{"formula": "gamma-cuprous iodide", "case": "geometry optimized at the r²SCAN+rVV10 level", "experimental value": "electronic permittivity = 5.5 (zincblende)", "xc": "r2SCAN+rVV10 with independent particles and r2SCAN+rVV10's gap", "electronic dielectric constant": 6.10}
{"formula": "Y3Ga5O12", "sg": "Ia-3d", "experimental value": "electronic permittivity = 3.72 (garnet)", "xc": "B3LYP", "electronic dielectric constant": 3.66}
{"formula": "In2HgTe4", "sg": "#121", "experimental value": "electronic permittivity = 8.57 (defect stannite, single crystal, in the basal plane, 300 K, infrared reflectivity)", "xc": "DFT-LDA", "electronic dielectric constant": 13.2}
{"formula": "rynersonite (calcium metatantalate)", "xc": "r2SCAN0", "electronic dielectric constant": 4.07}
{"formula": "fluorite cadmium(II) fluoride", "sg": "#225", "experimental value": "electronic permittivity = 2.4", "xc": "B3LYP", "electronic dielectric constant": 2.53}
{"formula": "PbHfO3", "sg": "Pbam", "case": "on the r2SCAN+rVV10 structure", "xc": "r2SCAN meta-GGA", "electronic dielectric constant": 5.58}
{"formula": "Li2SO4·H2O", "sg": "#4", "xc": "r2SCANh", "electronic dielectric constant": 2.16}
{"formula": "YIG (Y3Fe5O12)", "sg": "#230", "experimental value": "electronic permittivity = 5 (garnet, approximate value)", "xc": "DFT (PBE)", "electronic dielectric constant": 9.36}